Calculated properties

Formula, Symmetry, Case, expt., Theory, Remark, Result
Si3Ge2Sn, No. 156, -2.4% uniaxial strain parallel to [0001], -, SCAN+rVV10, -, volume 22.5 Å³ per atom
AgCd2InS4, I-42m, "-4.5% biaxial strain in the (001) plane, other dimensions held", -, HSE, without LO-TO splitting, highest zone-center phonon frequency 352 cm⁻¹
Ta2PtPd, Cmmm, +1.5% biaxial strain in the (001) plane, -, r²SCAN, doubtful, energy relative to the unstrained cell 10.96 meV/atom
Ti-W-Pt-Al compound TiW2Pt2Al3, No. 99, -, -, HISS+SOC, -, volume 15.0 Å³ per atom
Y4PSbBi2, No. 10, -, -, PET-MAD-S 1.6 (machine-learned potential), -, volume 28.8 Å³ per atom
rubidium sodium phosphide (Rb2NaP), No. 194, -0.75% biaxial strain parallel to (0001), -, DFT-LDA, without LO-TO splitting, highest zone-center phonon frequency 188 cm⁻¹
Ti-Zn compound Ti2Zn, No. 189, -, -, HSEsol, doubtful: the cell's symmetry or starting geometry may have kept it from a lower structure, volume 15.8 Å³ per atom
strontium aluminate, No. 62, -, SrAl2O4 (P21): volume 13.71 Å³/atom (diffraction), SevenNet-0 (machine-learned potential), -, volume 10.5 Å³ per atom